DFT results

Eu3Co6Al2 (Im-3m)
functional: PBE+U
magnetic moment: 1.40 Bohr magnetons per atom

NiCuAl2 (P4/mmm), +0.5% biaxial strain in the (100) plane
functional: MACE-MPA-0 (machine-learned potential)
lowest optical phonon frequency at Γ (imaginary shown as negative): 131.5 cm^-1

GeSiO4 (I-4), under uniaxial strain of -2% in the [100] direction
functional: MACE-MPA-0 (machine-learned potential)
strain energy per atom: 1.124 meV per atom
applied uniaxial stress (σ > 0 for tension): -1.079 GPa

Zr2SiGe (Pmmm), using the Ti2SiGe cell parameters
functional: PBEsol
electronic DOS in a window of about ±0.2 eV centered on the Fermi energy: 0.377 states/eV per atom
average v_F: 6.262 10⁵ m/s

HfPtSeSTe2, atomically thin sheet, using the HfZrSeSTe2 cell parameters
functional: PBEsol
E_vac − E_F: 4.71 eV

B1 barium selenide
functional: rSCAN
volume per atom: 36.6 A^3/atom
measured: volume 35.94 Å³/atom (diffraction)

Cd5S4Se (I-4m2)
functional: PET-OMat-S (machine-learned potential)
heat of formation: -0.64 eV/atom

BeBrCl (Ima2), under uniaxial strain of +1% in the [001] direction
functional: PBE+D3(BJ)
remark: doubtful
hole eff. mass (directional harmonic avg.): 3.247 m_0

WMoS3Te (Imm2), -1.5% biaxial strain parallel to (010)
functional: PBE+D3(BJ)
strain energy per atom: 7.059 meV per atom
average of the two in-plane principal stresses (tension taken as positive): -3.876 GPa

CdZnTe2 (P-4m2), -1% uniaxial strain along [100]
functional: PBE
strain energy per atom: 0.370 meV per atom
applied uniaxial stress (σ > 0 for tension): -0.414 GPa

ScYSi2O7 (C2)
functional: r²SCAN
remark: without LO-TO splitting
highest Γ-point phonon frequency: 1066 cm^-1

TaNb4N5 (Cm), -3% biaxial strain in the (001) plane
functional: rev-vdW-DF2
theoretical band gap E_g: 0.00 eV

SnSi9 (R3m)
functional: MACE-MPA-0 (machine-learned potential)
C44: 33.67 GPa
isotropic Poisson ratio (VRH): 0.286
theoretical Vickers hardness (H_v, empirical model): 5.970 GPa
longitudinal acoustic velocity (polycrystalline average): 6.839 km/s
polycrystalline transverse sound velocity: 3.741 km/s
Debye temperature from elastic wave velocities: 444.3 K

hexagonal lanthanum oxysulfide, uniaxial ε_[0001] = +2.4%, ε_⊥ = 0
functional: PBEsol
hole eff. mass (directional harmonic avg.): 1.398 m_0
strain energy per atom: 5.288 meV per atom
applied uniaxial stress (σ > 0 for tension): 3.822 GPa

CaMg2Sb2 (P-3m1)
functional: r²SCAN
volume per atom: 28.5 A^3/atom
measured: volume 28.51 Å³/atom (diffraction)

Ce2YScO6 (P3m1), P = 2 GPa
functional: PBEsol
largest on-site spin moment: 0.884 Bohr magnetons

KBiHf2O6 (P4/mmm)
functional: PBE0
theoretical band gap E_g: 4.21 eV

BaCo2P2 (I4/mmm)
functional: PBEsol
heat of formation: -0.89 eV/atom

CoPt2Ni3Si6 (P4mm), -1% biaxial strain parallel to (001)
functional: SevenNet-l3i5 (machine-learned potential)
remark: doubtful: it relaxed to a cell whose proportions differ from the given one's by over 8%
strain energy per atom: 1.393 meV per atom
average of the two in-plane principal stresses (tension taken as positive): -1.813 GPa

CdMnSeTe (R3m), under uniaxial strain of +2% in the [0001] direction
functional: PBE+U
remark: not the ground state
hole eff. mass (directional harmonic avg.): 0.181 m_0
largest on-site spin moment: 4.588 Bohr magnetons

Hg5S3Te2 (R3m)
functional: PBEsol+D3
remark: doubtful: it includes the strain energy of another functional's geometry
heat of formation: -0.14 eV/atom

tetragonal bismuth oxychloride, under uniaxial strain of +2% in the [001] direction
functional: GW (G₀W₀@PBE)
theoretical band gap E_g: 3.60 eV
measured: unstrained BiOCl (P4/nmm): band gap 3.3 eV

Ge5SSeTe3 (Cm), +2% uniaxial strain along [010]
functional: PBE
average electron effective mass: 0.19 m_0

FePt2Ni9 (P4/mmm), under uniaxial strain of -2% in the [001] direction
functional: PBEsol
magnetic moment: 0.79 Bohr magnetons per atom

S2MoO9 (Cmmm)
functional: PET-OMat-S (machine-learned potential)
arithmetic mean of the Voigt and Reuss shear moduli: 123.0 GPa
modulus of elasticity (Hill average): 290.6 GPa

CuInSn2O6 (Pmm2), under uniaxial strain of +2.4% in the [001] direction
functional: PBEsol
theoretical band gap E_g: 0.00 eV

TaMoN2 (P-6m2)
functional: PBE
D_calc: 11.94 g/cm³
avg. NN distance r_NN: 2.214 Å
lattice parameter along the a axis: 2.920 Å
c lattice constant: 5.743 Å
average distance from the Mo site to its 6 nearest neighbors: 2.213 Å

Si5Ge3 (P-43m), P = 0.5 GPa
functional: GFN1-xTB (tight binding)
remark: without LO-TO splitting
highest Γ-point phonon frequency: 417 cm^-1

In3ScAl2N6 (P31m), under uniaxial strain of -1.6% in the [11-20] direction
functional: AM05
hole eff. mass (directional harmonic avg.): 0.518 m_0
strain energy per atom: 1.784 meV per atom
applied uniaxial stress (σ > 0 for tension): -2.592 GPa

In6AsSb5 (P3m1), +2% biaxial strain parallel to (0001)
functional: PET-OMat-S (machine-learned potential)
volume per atom: 36.4 A^3/atom

CaCu5-type LaCo5 (P6/mmm), under uniaxial strain of -1% in the [1-100] direction
functional: PET-OMat-S (machine-learned potential)
strain energy per atom: 0.263 meV per atom
applied uniaxial stress (σ > 0 for tension): -0.696 GPa

ZrMoS4, atomically thin sheet
functional: PBE
E_vac − E_F: 6.15 eV